## tetragonal Bi2 K1 Mg2 Rb1 (P4mm, No. 99)
LC-ωPBE results
calculated width of the largest electronic gap close to E_F: 4.697 eV
calculated HOMO-LUMO gap: 4.697 eV

## orthorhombic Ca2 N3 Nb1 (Cmc2_1, No. 36), carbon dopant on a nitrogen site (5-fold site), 16.7% C doping
DFT (r2SCAN) results
calculated width of the largest electronic gap close to E_F: 1.545 eV
calculated HOMO-LUMO gap: 0.608 eV

## SrGa4O7 (C2/c), Sc substituting for Ga (site 2 of 2), 1 in 8
DFT (PBEsol) results
calculated width of the largest electronic gap close to E_F: 2.720 eV
calculated HOMO-LUMO gap: 2.720 eV

## orthorhombic La1 N2 O1 Ta1 (Pbcm, No. 57), neutral oxygen interstitial, 40-atom host supercell
hybrid DFT (HSE06) results
calculated width of the largest electronic gap close to E_F: 2.399 eV
calculated HOMO-LUMO gap: 2.399 eV
observed: undoped La1 N2 O1 Ta1 (C2/m): band gap 1.99 eV (powder, diffuse reflectance)

## monoclinic In4 S3 Te1 (Pm, No. 6), neutral missing sulfur atom (site 2 of 3), 32-atom host supercell
DFT (r2SCAN) results
calculated width of the largest electronic gap close to E_F: 0.811 eV
calculated HOMO-LUMO gap: 0.811 eV

## monoclinic Cd1 Mg1 Te4 Zn2 (Pm, No. 6)
DSH results
calculated width of the largest electronic gap close to E_F: 2.437 eV
calculated HOMO-LUMO gap: 2.437 eV

## triclinic Pb5 S5 Te1 Zn1 (P1, No. 1), neutral missing lead atom (next to 3 S), 24-atom host supercell
DFT (PBEsol) results
calculated width of the largest electronic gap close to E_F: 0.958 eV
calculated HOMO-LUMO gap: 0.109 eV

## orthorhombic Al5 As8 Ga3 (Pmm2, No. 25), neutral gallium on the aluminum site (site 2 of 4), 64-atom host supercell
hybrid DFT (HSE06) results
calculated width of the largest electronic gap close to E_F: 2.080 eV
calculated HOMO-LUMO gap: 2.080 eV

## orthorhombic Mg1 O3 Zn2 (C222_1, No. 20), copper dopant on a magnesium site, 1/8 substitution
GW (G0W0 from HSE06) results
calculated width of the largest electronic gap close to E_F: 3.473 eV
calculated HOMO-LUMO gap: 3.473 eV
observed: Mg1 O3 Zn2 (alloy, P63mc): band gap 3.99 eV (film, optical transmission)

## hexagonal Cd2 S3 Zn1 (P6_3mc, No. 186), mercury dopant on a zinc site, 1/6 substitution
r2SCAN50 results
calculated width of the largest electronic gap close to E_F: 4.791 eV
calculated HOMO-LUMO gap: 4.791 eV

## monoclinic Cd1 Hg2 Se5 Zn2 (Cm, No. 8), manganese dopant on a zinc site (site 1 of 2), 1/6 substitution
DFT (r2SCAN) results
calculated width of the largest electronic gap close to E_F: 0.298 eV
calculated HOMO-LUMO gap: 0.298 eV

## CsIF6 (R-3), Cl substituting for F, 1 in 18
vdW-DF3-opt2 results
calculated width of the largest electronic gap close to E_F: 3.681 eV
calculated HOMO-LUMO gap: 3.681 eV

## trigonal Cd1 O8 Zn7 (P3m1, No. 156)
hybrid DFT (HSE06) results
calculated width of the largest electronic gap close to E_F: 1.699 eV
calculated HOMO-LUMO gap: 1.699 eV

## hexagonal cadmium sulphide, calcium dopant on a cadmium site, 1/18 substitution
r2SCAN0 results
calculated width of the largest electronic gap close to E_F: 3.266 eV
calculated HOMO-LUMO gap: 3.266 eV
observed: undoped CdS (P63mc): band gap 2.4 eV (bulk)

## monoclinic BVO (C2, No. 5), lead dopant on a bismuth site, 1/4 substitution
hybrid DFT (HSE06) results
calculated width of the largest electronic gap close to E_F: 2.326 eV
calculated HOMO-LUMO gap: 1.271 eV
total spin moment per cell: 1 μ_B
highest spin moment of any atom: 0.195 μ_B

## monoclinic Mg1 O7 Si2 Sn1 (C2, No. 5), germanium dopant on a silicon site, 1/6 substitution
hybrid DFT (HSE06) results
calculated width of the largest electronic gap close to E_F: 5.265 eV
calculated HOMO-LUMO gap: 5.265 eV

## orthorhombic lanthanum indate, sodium dopant on an indium site, 1/8 substitution
DD-RSH-CAM results
calculated width of the largest electronic gap close to E_F: 3.903 eV
calculated HOMO-LUMO gap: 1.254 eV
total spin moment per cell: 2 μ_B
highest spin moment of any atom: 0.344 μ_B

## Pt1 S2 Se2 Sn1, atomically thin sheet
HISS+SOC results
remark: doubtful: the step to a band edge, which was taken from another method's bands, may not hold here
calculated width of the largest electronic gap close to E_F: 1.829 eV
calculated HOMO-LUMO gap: 1.829 eV

## CuAu-ordered copper indium sulfide (P-4m2, No. 115), aluminum dopant on an indium site, 1/8 substitution
B3LYP results
calculated width of the largest electronic gap close to E_F: 1.599 eV
calculated HOMO-LUMO gap: 1.599 eV
observed: undoped CuInS2 (chalcopyrite): band gap 1.5 eV (direct, rounded value)

## monoclinic Mg3 S5 Se3 Zn5 (Pm, No. 6), lithium dopant on a zinc site (site 4 of 5), 1/10 substitution
hybrid DFT (HSE06) results
remark: doubtful: a missing or small moment may come from starting with too little spin, or none
calculated width of the largest electronic gap close to E_F: 2.920 eV
calculated HOMO-LUMO gap: 0.000 eV
total spin moment per cell: 0.000 μ_B
highest spin moment of any atom: 0.000 μ_B

## ScAl2N3 (Cm), Y substituting for Sc (site 2 of 2), 1 in 6
hybrid DFT (HSE06) results
calculated width of the largest electronic gap close to E_F: 4.602 eV
calculated HOMO-LUMO gap: 4.602 eV

## monoclinic Al1 In4 N5 (Cm, No. 8)
r2SCAN+D3(BJ)-ATM results
calculated width of the largest electronic gap close to E_F: 0.470 eV
calculated HOMO-LUMO gap: 0.470 eV

## W3MoSe7Te (Pm)
HSE06+D3(BJ) results
calculated width of the largest electronic gap close to E_F: 1.361 eV
calculated HOMO-LUMO gap: 1.361 eV

## tetragonal Cd2 Hg1 S2 Te1 (I-4m2, No. 119), gold dopant on a cadmium site, 1/10 substitution
hybrid DFT (HSE06) results
calculated width of the largest electronic gap close to E_F: 0.425 eV
calculated HOMO-LUMO gap: 0.425 eV
total spin moment per cell: 1 μ_B
highest spin moment of any atom: 0.198 μ_B